Cr3Se4, sheet, +2% uniaxial strain along a shortest lattice vector, other dimensions held
functional: DFT (PBEsol)
density of states N(E) averaged over approximately E_F ± 0.2 eV: 0.452 states/eV per atom
spin polarization near E_F: 96.76 %
largest local magnetic moment (spin contribution): 3.287 μB
total energy per atom referenced to zero strain: 2.111 meV per atom
σ_2D (uniaxial, tensile positive): 2.207 N/m

ordered Ta0.5Nb0.5W in No. 10, uniaxial [100] strain of -1%
functional: DFT (PBEsol)
density of states N(E) averaged over approximately E_F ± 0.2 eV: 0.680 states/eV per atom
total energy per atom referenced to zero strain: 1.070 meV per atom
σ_uniaxial (tensile > 0): -2.060 GPa

titanium nitride TiN, cell parameters taken from InN
functional: DFT (PBEsol)
density of states N(E) averaged over approximately E_F ± 0.2 eV: 0.612 states/eV per atom
average Fermi velocity: 5.290 10⁵ m/s

Cr3CN2 in Immm
functional: SCAN
density of states N(E) averaged over approximately E_F ± 0.2 eV: 0.550 states/eV per atom
spin polarization near E_F: 62.88 %
largest local magnetic moment (spin contribution): 2.458 μB

palladium nickel germanide PdNiGe2 in No. 11
functional: DFT (PBE)
density of states N(E) averaged over approximately E_F ± 0.2 eV: 0.358 states/eV per atom

TaSiC2 in P3m1, +4.5% biaxial strain in the (0001) plane, other dimensions held
functional: DFT (PBE)
density of states N(E) averaged over approximately E_F ± 0.2 eV: 0.493 states/eV per atom
average Fermi velocity: 3.337 10⁵ m/s
total energy per atom referenced to zero strain: 64.73 meV per atom
mean in-plane stress σ_∥ (positive = tensile): 17.33 GPa

Co3Ir intermetallic in No. 187
functional: DFT (LDA)
density of states N(E) averaged over approximately E_F ± 0.2 eV: 1.364 states/eV per atom
average Fermi velocity: 2.558 10⁵ m/s
spin polarization near E_F: 5.23 %
largest local magnetic moment (spin contribution): 1.583 μB

titanium tungsten germanide TiWGe in No. 189, under 3 GPa pressure
functional: DFT (PBE)
density of states N(E) averaged over approximately E_F ± 0.2 eV: 0.875 states/eV per atom

AlAs3Ga2InSb in No. 25, biaxial ε_∥ = -1.5%, (010) plane
functional: DFT (PBE)
density of states N(E) averaged over approximately E_F ± 0.2 eV: 0.012 states/eV per atom

tantalum niobium tungsten germanide TaNb2WGe4 in No. 160
functional: DFT (PBE)
density of states N(E) averaged over approximately E_F ± 0.2 eV: 0.565 states/eV per atom

ordered W0.5Mo0.5 in No. 166, under 6 GPa pressure
functional: DFT (PBEsol)
density of states N(E) averaged over approximately E_F ± 0.2 eV: 0.749 states/eV per atom
average Fermi velocity: 6.925 10⁵ m/s

PtPdCo2 intermetallic in No. 12
functional: DFT (LDA)
density of states N(E) averaged over approximately E_F ± 0.2 eV: 1.089 states/eV per atom
average Fermi velocity: 3.114 10⁵ m/s
spin polarization near E_F: -67.84 %
largest local magnetic moment (spin contribution): 1.828 μB

Ag3Cu3In2 intermetallic in No. 6
functional: DFT (r2SCAN)
density of states N(E) averaged over approximately E_F ± 0.2 eV: 0.278 states/eV per atom

Co3Ge2Pd2Si3 in No. 65
functional: AM05
remark: doubtful
density of states N(E) averaged over approximately E_F ± 0.2 eV: 0.543 states/eV per atom

N2SbTh2 in No. 139
functional: DFT (PBEsol)
density of states N(E) averaged over approximately E_F ± 0.2 eV: 0.205 states/eV per atom

CoAl3Cu2 in P4mm, at 1.5 GPa
functional: DFT (PBE)
density of states N(E) averaged over approximately E_F ± 0.2 eV: 0.474 states/eV per atom

tin cadmium selenide Sn2CdSe3 in No. 164, cell parameters taken from Sn2GeSe3
functional: DFT (PBE)
remark: doubtful
density of states N(E) averaged over approximately E_F ± 0.2 eV: 0.027 states/eV per atom

vanadium hafnium tantalum carbide V2HfTa2C5 in No. 71, biaxial ε_∥ = +0.8%, (010) plane
functional: DFT (PBEsol)
remark: doubtful: the k-mesh, or the interpolation on it, may be too coarse
density of states N(E) averaged over approximately E_F ± 0.2 eV: 0.374 states/eV per atom

Ni, biaxial ε_∥ = +1.5%, (111) plane
functional: DFT (LDA)
density of states N(E) averaged over approximately E_F ± 0.2 eV: 1.711 states/eV per atom
average Fermi velocity: 2.814 10⁵ m/s
spin polarization near E_F: -79.79 %
largest local magnetic moment (spin contribution): 0.646 μB
experiment: unstrained Ni (Fm-3m): ordered moment 0.62 μB (for Ni, neutron scattering)

NbAg intermetallic in No. 129, biaxial ε_∥ = +1%, (001) plane
functional: DFT (PBEsol)
density of states N(E) averaged over approximately E_F ± 0.2 eV: 0.790 states/eV per atom
average Fermi velocity: 3.893 10⁵ m/s
total energy per atom referenced to zero strain: 2.632 meV per atom
mean in-plane stress σ_∥ (positive = tensile): 2.365 GPa

NiPd2In intermetallic in No. 216, under 2 GPa pressure
functional: DFT (PBE)
density of states N(E) averaged over approximately E_F ± 0.2 eV: 0.564 states/eV per atom
average Fermi velocity: 4.813 10⁵ m/s

ordered CoGe0.4Si0.6 in No. 123
functional: DFT (r2SCAN)
density of states N(E) averaged over approximately E_F ± 0.2 eV: 0.306 states/eV per atom
spin polarization near E_F: -10.78 %
largest local magnetic moment (spin contribution): 0.916 μB

Ru3NiCuAl3 intermetallic in No. 38, +1% (001) biaxial strain, out-of-plane dimension fixed
functional: RPBE
density of states N(E) averaged over approximately E_F ± 0.2 eV: 0.962 states/eV per atom

manganese boride MnB2 in No. 191, biaxial ε_∥ = -2.4%, (11-20) plane
functional: DFT (r2SCAN)
remark: not the ground state
density of states N(E) averaged over approximately E_F ± 0.2 eV: 0.431 states/eV per atom
average Fermi velocity: 3.940 10⁵ m/s
spin polarization near E_F: 27.28 %
largest local magnetic moment (spin contribution): 2.543 μB
experiment: unstrained MnB2 (P6/mmm): ordered moment 2.6 μB (powder, for Mn, neutron diffraction)

ordered EuCd0.5Zn0.5 in No. 123, under 2 GPa pressure
functional: DFT (PBEsol)
remark: doubtful
density of states N(E) averaged over approximately E_F ± 0.2 eV: 1.425 states/eV per atom
average Fermi velocity: 2.064 10⁵ m/s
spin polarization near E_F: 66.36 %

indium germanide InGe in No. 119
functional: DFT (PBE)
density of states N(E) averaged over approximately E_F ± 0.2 eV: 0.485 states/eV per atom

copper selenide Cu3Se2 in No. 35, biaxial ε_∥ = -3.6%, (001) plane
functional: SCAN
density of states N(E) averaged over approximately E_F ± 0.2 eV: 0.753 states/eV per atom

RhPt3Al6 intermetallic in No. 156
functional: DFT (PBEsol)
density of states N(E) averaged over approximately E_F ± 0.2 eV: 0.262 states/eV per atom

CuCl2, sheet, +1% biaxial strain in its plane
functional: DFT (PBEsol)
density of states N(E) averaged over approximately E_F ± 0.2 eV: 1.010 states/eV per atom
largest local magnetic moment (spin contribution): 0.000 μB

Pd, biaxial ε_∥ = -3%, (001) plane
functional: LAK
density of states N(E) averaged over approximately E_F ± 0.2 eV: 2.030 states/eV per atom
average Fermi velocity: 2.790 10⁵ m/s
total energy per atom referenced to zero strain: 7.741 meV per atom
mean in-plane stress σ_∥ (positive = tensile): -2.880 GPa

Ru in No. 229, under 4 GPa pressure
functional: DFT (PBEsol)
density of states N(E) averaged over approximately E_F ± 0.2 eV: 1.832 states/eV per atom
ΔH relative to the hexagonal close-packed structure: 672.5 meV per atom

Li2TlIn intermetallic in No. 216
functional: AM05
density of states N(E) averaged over approximately E_F ± 0.2 eV: 0.227 states/eV per atom
average Fermi velocity: 7.670 10⁵ m/s